First-principles data

Q: What does rev-vdW-DF2 give for CrW₂NbP₂ in No. 99 (remark: doubtful: it includes the strain energy of another functional's geometry)?
A: The energy of formation is -0.27 eV per atom.

Task: estimate the PBE+D3(BJ) result for a 2D slab of ZrNBr (bilayer, 180° twist, Br on top of Br).
Answer: binding energy of the two layers 0.232 J/m²

Q: What does GGA-PBEsol give for vacancy-ordered double perovskite Cs2WCl6 in Fm-3m?
A: The lattice constant a is 10.14 Å, the density is 4.218 g/cm³, the mean distance to the nearest neighbour is 2.636 Å and the mean distance from Cl to its nearest neighbour is 2.364 Å.
In experiments on Cs2WCl6 (Fm-3m), a = 10.245 Å (293 K, diffraction).

Q: What does LDA give for WTaSe₂S₂ in No. 187 (superlattice, 2/2 stacking) (remark: doubtful: it includes the strain energy of another functional's geometry)?
A: The energy of formation is -0.92 eV per atom.

Q: What does GGA-PBEsol give for alpha2-AlTi₃?
A: The volume is 16.1 Å³ per atom.
Measurements on it find a volume of 16.72 Å³/atom (300 K, diffraction).

Q: What does SCAN give for a 2D slab of NbSe₂ (bilayer, 180° twist, Se on top of Se)?
A: The calculated band gap is 0.00 eV.

Task: estimate the GGA-PBE result for WMoGe₂Si₂ in No. 99 (superlattice, 2/2 stacking) (remark: doubtful: it includes the strain energy of another functional's geometry).
Answer: energy of formation -0.16 eV per atom

Q: What does vdW-DF-cx give for VSiC₂ in No. 186?
A: The density of states within about 0.4 eV of the Fermi level is 0.540 states/eV per atom.

Task: estimate the SevenNet-l3i5 (machine-learned potential) result for TiHfO₄ in No. 119 (superlattice, 1/1 stacking).
Answer: volume 13.0 Å³ per atom

Task: estimate the r²SCAN result for LuCsSe₂ in No. 166.
Answer: hole mass (harmonic mean over directions) 0.438 m_e

Task: estimate the LDA result for a 2D slab of CoI₂ (two monolayers in the same orientation, iodine above iodine).
Answer: net moment 0.34 μB per atom

Task: estimate the MACE-MPA-0 (machine-learned potential) result for Si3GeSn2 in Cm.
Answer: volume 25.1 Å³ per atom

Q: What does GGA-PBEsol give for fcc Pd?
A: The Drude plasma energy (mean over directions) is 7.460 eV and the resistivity times mean free path, ρλ (mean over directions) is 4.083 10⁻¹⁶ Ω m².
Experimentally, it has a plasma energy of 5.46 eV (Drude fit by eye to infrared optical constants).

Q: What does PET-OMAD-S (machine-learned potential) give for Mg₃Sb₂As₂P₂ in No. 111 (superlattice, 2/2 stacking)?
A: The volume is 26.3 Å³ per atom.

Task: estimate the r2SCAN+SOC result for ZrHf in No. 187 (superlattice, 1/1 stacking).
Answer: density of states within about 0.4 eV of the Fermi level 0.874 states/eV per atom

Task: estimate the PBE+D3(BJ) result for MoWSeSTe₂ in No. 156 (superlattice, 1/1 stacking).
Answer: volume 21.1 Å³ per atom

Task: estimate the rev-vdW-DF2 result for a 2D slab of CdBr₂ (bilayer, parallel stacking, Br over Cd).
Answer: ionization potential 7.35 eV

Task: estimate the GGA-PBEsol result for CoMnLa₂SiGe in No. 6 (superlattice, 2/2 stacking).
Answer: largest spin moment on one atom 1.992 μB

Task: estimate the WC result for ZrSiN₂O in No. 9.
Answer: energy of formation -1.96 eV per atom

Task: estimate the GGA-PBE result for PtPdAs₄ in No. 5 (superlattice, 2/2 stacking) (remark: doubtful: the k-points may have missed a band edge, or a crossing of bands).
Answer: mean electron mass 0.15 electron masses

Q: What does LDA give for a 2D slab of MoS₂ (two monolayers stacked with a 180° twist, sulfur over hollow sites)?
A: The ionization potential is 5.41 eV.

Task: estimate the PBE+D3(BJ) result for a 2D slab of WSSe (bilayer, parallel stacking, S over Se) (remark: doubtful).
Answer: ionization potential 4.36 eV

Q: What does HSE06@PBE give for a sheet of InS (two layers, parallel, S over In)?
A: The ionization potential is 6.54 eV.

Task: estimate the WC result for TaTiN in No. 65 (remark: doubtful: it includes the strain energy of another functional's geometry).
Answer: energy of formation -1.21 eV per atom